Simulation summary

Calculations on BiNaF4 [P4/mmm] with r2SCAN yield a calculated smallest direct gap of 5.413 eV.
With HSE06, we obtain for Al6P2AsSb3 [P3m1] (in the Ga6P2AsSb3 lattice) a calculated smallest direct gap of 1.103 eV.
With DD-r²SCANH, we obtain for SiSSe [C2/m] (biaxially strained by -1.5% in the (001) plane) a calculated smallest direct gap of 4.681 eV.
Calculations on AlGaMgO4 [Imma] with HSE06 yield a calculated smallest direct gap of 5.829 eV.
Calculations on SrKP [F-43m] with QSGW yield a calculated smallest direct gap of 2.856 eV.
Calculations on ordered AgGaS0.5Se1.5 [C2] (biaxially strained by +0.8% in the (001) plane) with GLLB-SC yield a calculated smallest direct gap of 1.359 eV.
Calculations on HfSiC2 [Pmc2_1] with B3LYP yield a calculated smallest direct gap of 1.621 eV.
Calculations on SnSe2 [Fdd2] with HSE06 yield a calculated smallest direct gap of 2.466 eV. When SnSe2 (P-3m1) is measured, the smallest direct gap is 1.62 eV (optical measurement).